DFT results

Q: What does HSE03 give for MnP-type PdSi?
A: The average volume per atom is 14.7 A^3/atom.
In experiments on it, the volume is 14.65 Å³/atom (diffraction).

Q: What does rev-vdW-DF2 give for Heusler Co2MnGa in Fm-3m?
A: The average volume per atom is 11.4 A^3/atom.

Q: What does DFT-PBEsol give for PdSn2 in Pnnm?
A: The average volume per atom is 22.1 A^3/atom.
Experiment gives PdSn2 (I41/acd) a volume of 21.37 Å³/atom (diffraction).

Task: estimate the MACE-MPA-0 (machine-learned potential) result for Tl2HgSiSe4 in I-42m (external pressure of 2 GPa).
Answer: average volume per atom 27.2 A^3/atom

Q: What does r2SCAN+rVV10+SOC give for SrPb4S5 in Immm?
A: The average volume per atom is 26.4 A^3/atom.

Task: estimate the DFT-PBEsol result for Mn2OSe in P3m1 (external pressure of 1 GPa).
Answer: average volume per atom 13.0 A^3/atom

Task: estimate the OFR2 result for AgCd2TlSe4 in I-42m.
Answer: average volume per atom 28.4 A^3/atom

Task: estimate the DFT (r2SCAN) result for AlGa2P2Sb in Cm (-1% biaxial strain parallel to (100)).
Answer: average volume per atom 22.6 A^3/atom

Task: estimate the BEEF-vdW result for Sc3Sb2Te in Immm.
Answer: average volume per atom 25.9 A^3/atom

Task: estimate the DFT (r2SCAN) result for SrTiO3 in R3c.
Answer: average volume per atom 12.0 A^3/atom
As measured, SrTiO3 (Pm-3m) has a volume of 11.91 Å³/atom (diffraction).

Q: What does PET-MAD-S 1.6 (machine-learned potential) give for zincblende InP?
A: The average volume per atom is 25.7 A^3/atom.
In experiments on it, the volume is 25.41 Å³/atom (diffraction).

Task: estimate the DFT (r2SCAN) result for LaAlSeS in Pm (-0.8% biaxial strain in the (001) plane).
Answer: average volume per atom 23.7 A^3/atom

Task: estimate the hybrid DFT (HSE06) result for Cu3Au-type NbIr3.
Answer: average volume per atom 14.6 A^3/atom
Measurements on NbIr3 (Pm-3m) find a volume of 14.72 Å³/atom (diffraction).

Q: What does MACE-MPA-0 (machine-learned potential) give for CaCdAsH in P6_3mc?
A: The average volume per atom is 20.6 A^3/atom.

Task: estimate the PET-OMat-S (machine-learned potential) result for Pb2SnSTe2 in P3m1 (+0.8% biaxial strain parallel to (0001)).
Answer: average volume per atom 31.9 A^3/atom

Task: estimate the DFT (LDA) result for ScPdAg in P6_3/mmc.
Answer: average volume per atom 16.6 A^3/atom